Calculated properties

BEEF-vdW run on cubic BaCd4La intermetallic (F-43m, cubic) finished: cell volume per atom = 29.5 Å³/atom
LDA run on trigonal PbSiTe3 (P-31m, trigonal) finished: heat of formation = -0.15 eV atom⁻¹
PBEsol run on monoclinic Cd2SeO (Cm, monoclinic) finished: heat of formation = -0.71 eV atom⁻¹
PBEsol run on CuInSb (Fmmm) finished: softest optical mode frequency at q = 0 (negative if unstable) = 59.37 cm-1
LDA run on cubic zirconium palladium silicide (ZrPdSi) (F-43m, cubic) finished: cell volume per atom = 17.9 Å³/atom
PBEsol run on InGaAlN3 (P3m1) finished: m_e* = 0.13 m_e
r2SCAN run on TlRbBi2S4 (C2), on the lattice of CsRbBi2S4 finished: softest optical mode frequency at q = 0 (negative if unstable) = -40.65 cm-1
rVV10 run on monoclinic Sn2CdO2Br2 (C2/m, monoclinic) finished: orientationally averaged effective hole mass (harmonic average) = 1.115 m_e, Hill shear modulus = 13.43 GPa, Young's modulus E in the Hill approximation = 35.12 GPa, Poisson's ratio ν_H in the Hill approximation = 0.307
MN15-L run on CsLiCdS2 (I-4m2) finished: calculated band-gap energy = 2.86 eV
GW (G0W0 from PBE) run on 4H-SnS2 (P63mc, hexagonal), under biaxial strain of +4.5% in the (0001) plane finished: calculated band-gap energy = 1.55 eV; vs measured: unstrained SnS2 (4-layer polytype, P63mc): band gap 2.22 eV (optical absorption)
PBEsol run on Ga2AlAsS3 (Cm) finished: orientationally averaged effective hole mass (harmonic average) = 0.506 m_e, Hill shear modulus = 25.00 GPa, Young's modulus E in the Hill approximation = 62.36 GPa, highest Γ-point phonon frequency of the simulation cell = 495.0 cm-1, Poisson's ratio ν_H in the Hill approximation = 0.247, longitudinal wave speed c_L in a polycrystal = 4.543 km s⁻¹
WC run on cubic NbAgCo4 intermetallic (F-43m, cubic) (remark: doubtful) finished: total magnetic moment per atom = 0.47 μB/atom
r2SCAN run on beta-CuCNS (R3m, rhombohedral) finished: cell volume per atom = 16.9 Å³/atom; vs measured: CuCNS (Pbca): volume 16.53 Å³/atom (diffraction)
HSE06 run on rhombohedral VHf2S3Se3 (R3, rhombohedral) (remark: doubtful: it includes the strain energy of another functional's geometry) finished: heat of formation = -1.36 eV atom⁻¹
PET-OMat-S+D3(BJ) (machine-learned potential) run on orthorhombic Ag2Na4BrCl5 (Cmmm, orthorhombic) finished: cell volume per atom = 22.0 Å³/atom
r2SCAN run on Ag2O3 (Fdd2), +3% uniaxial strain along [001], other dimensions held finished: softest optical mode frequency at q = 0 (negative if unstable) = 108.0 cm-1